How well do first-principles methods describe YNi3 (R-3m)?

Lattice constant c: calculated: r2SCAN meta-GGA 24.15 Å | lab: 24.448 Å (polycrystal, powder XRD); 24.44 Å (hexagonal)